- ordered Mo₀.₅W₀.₅N in P6̄m2, P-6m2 order with 25% unlike pairs: LAK (remark: doubtful: it includes the strain energy of another functional's geometry) E_rel (reference: P6̄m2 ordering, 8% unlike pairs) -22.21 meV atom⁻¹
- NiCuAl₂ in P4/mmm, +1.2% biaxial strain in the (001) plane: PW91 lowest q = 0 optical phonon frequency ν_opt (minus sign if imaginary) 137.9 cm⁻¹
- CsKSiF₆ in F4̄3m, +0.75% uniaxial strain along [110]: DFT (PBEsol) calculated direct band gap 7.145 eV
- Au₂In₃Sb in R3m, +1% biaxial strain in the (0001) plane: DFT (PBEsol) (remark: doubtful) E_strain 1.530 meV atom⁻¹
- MoTiS4 in P-3m1, +3% biaxial strain in the (0001) plane: PBE+D3(BJ) (remark: doubtful: the average over energy may be far from the value at the Fermi level itself, and can even change the other way) DOS near EF (about ±0.4 eV) 0.243 states/eV per atom
- WSeTe, sheet: DFT (PBE) calculated direct band gap 1.361 eV
- TiSe₂, 2D sheet: DFT (r2SCAN) work function φ 5.40 eV
- ordered SrHf₀.₅Ti₀.₅O₃ in Amm2: DFT (PBE) formation enthalpy -3.20 eV atom⁻¹
- SnBiVTe₄ in R3m: rev-vdW-DF2 formation enthalpy -0.19 eV atom⁻¹
- PbZn2SSe2 in P-3m1: r2SCAN+rVV10 atomic volume 20.7 Å^3/atom
- MgSnO₃ in R3c, -3% uniaxial strain along [0001]: DFT (PBE) calculated energy band gap 2.56 eV [measured: MgSnO3 (phase not stated): optical gap = 3.38 eV (film, direct allowed, spray-deposited from 1:1 Mg:Sn solution, annealed at 500 C, Tauc plot)]
- Eu₃Ni₂Si in Fd3̄m: PBE+U maximum site-projected spin moment 6.810 Bohr magnetons
- Pd₃AgCoIn in P3m1: DFT (LDA) atomic volume 14.8 Å^3/atom
- Ta₃CN₂ in Amm2: r2SCAN+rVV10 (remark: doubtful: it includes the strain energy of another functional's geometry) formation enthalpy -1.10 eV atom⁻¹
- W₆Mo in Fmmm: GFN1-xTB (tight binding) atomic volume 17.3 Å^3/atom
- hexagonal close-packed Li: PBE+D3(BJ) DOS near EF (about ±0.4 eV) 0.446 states/eV per atom, G_Hill 6.11 GPa, E_Hill 16.21 GPa, energy relative to bcc -4.32 meV atom⁻¹, ν (Hill average) 0.326, longitudinal acoustic velocity (polycrystalline average) 6.239 km/s [measured: Li (bcc, Im-3m): shear modulus = 4.24 GPa (298 K), Young's modulus = 11.7 GPa, Poisson's ratio = 0.36 (polycrystal, derived from measured elastic moduli); Li (cubic, Im-3m): longitudinal speed of sound = 5.868 km/s (0 K)]
- CdMg3O4 in Cm: MACE-MPA-0 (machine-learned potential) atomic volume 13.3 Å^3/atom
- SrAl₂B₂O₇ in R32: DFT (PBEsol) atomic volume 14.0 Å^3/atom [measured: volume = 13.84 Å³/atom (diffraction)]
- MoReTe₄ in P6̄m2: vdW-DF-cx DOS near EF (about ±0.2 eV) 0.647 states/eV per atom, maximum site-projected spin moment 0.090 Bohr magnetons
- La2TiCoS6 in Fm-3m: hybrid DFT (HSE06) maximum site-projected spin moment 1.060 Bohr magnetons
- BAs in Fmm2: GFN1-xTB (tight binding) atomic volume 17.6 Å^3/atom [measured: BAs (F-43m): volume = 13.63 Å³/atom (diffraction)]
- MnPd₂Sb in Fm3̄m, on the lattice of MnCo2Sb: PW91 magnetic moment 0.98 μB per atom [measured: unstrained MnPd2Sb (phase not stated): saturation moment per atom = 1.1 μB]
- wurtzite AlP in P6₃mc, +1% uniaxial strain along [11-20]: DFT (r2SCAN) ⟨ε∞⟩ 7.379 [measured: unstrained AlP (sphalerite, F-43m): electronic permittivity = 7.5 (derived from refractive index measurements)]
- Lu3InGaN5 in R3m: SevenNet-l3i5 (machine-learned potential) compression modulus 192 GPa